Simulation summary

| Crystal | Space group | Theory | Remark | Result | measured |
|---|---|---|---|---|---|
| rock-salt ThN | - | BLYP | - | a-axis lattice constant 5.242 Å | a = 5.158 Å (NaCl-type, 298 K, recommended average) |
| BiBa6B3S12 | P21/c | r2SCAN+D3 | - | a-axis lattice constant 12.906 Å; b lattice parameter 21.126 Å; length of lattice vector c 8.374 Å; crystallographic angle β 101.62 ° | - |
| Ag3PO4 | P-43n | r2SCAN+D3 | - | a-axis lattice constant 5.986 Å | a = 6.01 Å (H2_1, diffraction) |
| V5Ge3 | I4/mcm | PBE+D3 | - | a-axis lattice constant 9.459 Å; length of lattice vector c 4.769 Å | a = 9.566, c = 4.841 Å (polycrystal, powder X-ray diffraction) |
| antifluorite Li2Se | - | revPBE+D3 | - | a-axis lattice constant 5.781 Å | a = 6.01 Å (cF12) |
| RhGe | Pnma | r2SCAN | - | a-axis lattice constant 5.660 Å; b lattice parameter 3.347 Å; length of lattice vector c 6.418 Å | a = 5.7, b = 3.25, c = 6.48 Å (diffraction, on the paper's own axes) |
| InTlP2Se6 | P-1 | RPBE | it relaxed far from the starting structure | a-axis lattice constant 6.751 Å; b lattice parameter 9.158 Å; length of lattice vector c 13.326 Å; α 108.96 °; crystallographic angle β 97.75 °; unit-cell parameter γ 99.32 ° | - |
| Heusler SnCuRh2 | Fm-3m | SCAN | - | a-axis lattice constant 6.137 Å | a = 6.146 Å (diffraction) |
| DyAs | Fm-3m | vdW-DF3-opt2 | - | a-axis lattice constant 5.766 Å | a = 5.79 Å (NaCl type, 298 K) |
| NaCeP2Se6 | P21/c | MS2 | - | a-axis lattice constant 12.386 Å; b lattice parameter 7.717 Å; length of lattice vector c 11.752 Å; crystallographic angle β 113.16 ° | - |
| Heusler SnVNi2 | - | vdW-DF3-opt2 | - | a-axis lattice constant 6.006 Å | a = 6.035 Å (diffraction) |
| 3R-ZrCl2 | R3m | HSEsol | - | a-axis lattice constant 3.355 Å; length of lattice vector c 20.722 Å | a = 3.38 Å (3-layer polytype) |